ordered Hg0.4Zn0.6S0.4Te0.6 (R3m, rhombohedral), (10-10)-plane biaxial strain: +1%, cell clamped out of plane
functional: PET-OMat-S (machine-learned potential)
remark: without LO-TO splitting
ω_max(Γ): 291 cm-1

InSeH (P1, triclinic)
functional: r2SCAN+D3(BJ)
remark: doubtful: the differences between the cells may be largely numerical noise or rounding; without LO-TO splitting
ω_max(Γ): 4358 cm-1

Mg2NbPd3 (P4/mmm, tetragonal), +2% (100) biaxial strain
functional: DFT (r2SCAN)
remark: without LO-TO splitting
ω_max(Γ): 272 cm-1

Sn4PbSe5 (I4/m)
functional: SOGGA
remark: without LO-TO splitting
ω_max(Γ): 132 cm-1

Sc4TiVNi6 (C2/m, monoclinic)
functional: PET-OMat-S (machine-learned potential)
remark: without LO-TO splitting
ω_max(Γ): 273 cm-1

barium disulfide (Immm, orthorhombic), +3.6% (010) biaxial strain
functional: DFT (r2SCAN)
remark: without LO-TO splitting
ω_max(Γ): 492 cm-1
experimental value: BaS2 (C2/c): highest zone-centre phonon 474 cm⁻¹ (nanostructure, Raman)

VMnAl (I4mm)
functional: MACE-MPA-0 (machine-learned potential)
remark: without LO-TO splitting
ω_max(Γ): 343 cm-1

high-temperature hexagonal barium aluminum oxide, uniaxial strain ∥ [1-100]: -0.75%
functional: PET-MAD-S 1.6+D3(BJ) (machine-learned potential)
remark: without LO-TO splitting
ω_max(Γ): 967 cm-1

hexagonal tungsten silicide (P6222, hexagonal), +1% (10-10) biaxial strain
functional: DFT (r2SCAN)
remark: without LO-TO splitting
ω_max(Γ): 413 cm-1
experimental value: WSi2 (I4/mmm): highest zone-centre phonon 450 cm⁻¹ (film, Raman scattering)

AgCNS (C2/c), +1.5% shear strain between [010] and [100]
functional: DFT (r2SCAN)
remark: doubtful: it relaxed to a cell whose proportions differ from the given one's by over 8%; without LO-TO splitting
ω_max(Γ): 2185 cm-1
experimental value: unstrained AgCNS (C2/c): highest zone-centre phonon 2150 cm⁻¹ (powder, Raman)

trirubidium phosphide (P63/mmc, hexagonal)
functional: BLYP
remark: without LO-TO splitting
ω_max(Γ): 156 cm-1

digallium trisulfide (R-3, rhombohedral)
functional: DFT (r2SCAN)
remark: without LO-TO splitting
ω_max(Γ): 354 cm-1
experimental value: Ga2S3 (Cc): highest zone-centre phonon 411 cm⁻¹ (powder, infrared spectroscopy)

Mg2ZrO4 (C2/m, monoclinic)
functional: DFT (LDA)
remark: without LO-TO splitting
ω_max(Γ): 724 cm-1

VIr5 (P4/mmm, tetragonal), keeping the VPt5 lattice
functional: hybrid DFT (HSE06)
remark: without LO-TO splitting
ω_max(Γ): 228 cm-1

KScS2 (R-3m, rhombohedral)
functional: DFT (PBEsol)
remark: without LO-TO splitting
ω_max(Γ): 331 cm-1

B4P2AsSb (P3m1, trigonal)
functional: GFN1-xTB (tight binding)
remark: without LO-TO splitting
ω_max(Γ): 778 cm-1